DFT results

Within r2SCAN, rhombohedral intermetallic WPt₂Al₄ (space group R-3m) is found to have an elastic stiffness coefficient c33 of 290.3 GPa, an elastic stiffness coefficient c44 of 70.38 GPa, a VRH Poisson's ratio of 0.315, a longitudinal wave velocity of the polycrystalline aggregate of 5.116 km s⁻¹, a polycrystalline shear wave velocity of 2.659 km s⁻¹ and a Debye temperature derived from elastic moduli of 354.4 K.
Within PBEsol, tetragonal Rb₂TeCl₄Br₂ (space group I4/mmm) is found to have a V/N of 30.8 A^3/atom.
Within rVV10, orthorhombic C₂H₃P (space group Cmc2₁) (at 4.5 GPa) is found to have a V/N of 10.1 A^3/atom.
triclinic C₇H₃ClN₂O₂ (space group P-1) (+2.25% biaxial strain in the (001) plane, other dimensions held) was studied in rVV10 (remark: doubtful), where its electron effective mass equals 7.37 mₑ.
PbSi4C4Sn (space group Cm) was studied in r2SCAN, where its DOS within ~0.2 eV of EF equals 0.134 states/eV per atom.
tetragonal chromium molybdenum nitride CrMoN₂ (space group P4/mmm) (at 3 GPa) was studied in PBEsol+DMFT, where its largest long-lived d-shell local moment in the paramagnetic state equals 2.203 μ_B and its largest instantaneous d-shell magnetic moment equals 2.703 μ_B.
tetragonal intermetallic CoAu₂Al₂ (space group I4/mmm) was studied in LDA, where its calculated VBM–CBM gap equals 0.00 eV.
Experimentally, Cu2ZnGeS4 (I-4) has a = 5.342, c = 10.51 Å (X-ray diffraction). Experimentally, Cu2ZnGeS4 (orthorhombic, Pmn21) has a density of 4.35 g/cm³. Within HSE06, kesterite Cu2ZnGeS4 (space group I-4) is found to have a cell parameter a of 5.355 Å, a c lattice constant of 10.56 Å, a density ρ of 4.315 g/cm³ and an average nearest-neighbor distance of 2.275 Å.
tetragonal intermetallic La₂Li₃AlSn₄ (space group P-4m2) was studied in PBEsol, where its V/N equals 22.5 A^3/atom.
Within PBEsol, BaPbTaNbO6 (space group F-43m) is found to have a V/N of 13.4 A^3/atom.
Within MGGAC, TiSn3SSe7 (space group Pm) (-2.4% biaxial strain in the (001) plane) is found to have a reflectivity at 589 nm of 28.09 %, an index of refraction at 589 nm of 3.061, an imaginary refractive index (589 nm) of 0.732, an index of refraction at 193 nm of 2.378 and an imaginary refractive index (193 nm) of 2.223.
monoclinic intermetallic Ta₃W₂ (space group C2/m) was studied in optB88-vdW, where its DOS within ~0.2 eV of EF equals 0.831 states/eV per atom.
rhombohedral Cd₃ZnS₂Te₂ (space group R3m) (-0.5% biaxial strain in the (0001) plane) was studied in HISS+SOC, where its calculated minimum direct energy gap equals 0.941 eV.
orthorhombic beryllium cadmium telluride BeCd₂Te₃ (space group Cmc2₁) (on the lattice of BeHg2Te3) was studied in r2SCAN, where its median photon energy of the optical transitions equals 4.767 eV.
orthorhombic In₅PAs₄ (space group Imm2) was studied in r2SCAN, where its V/N equals 27.9 A^3/atom.
Within PBEsol, tetragonal FeSbO₄ (iron(III) antimonate) (space group I4₁/a) (at 6 GPa) is found to have a V/N of 10.2 A^3/atom.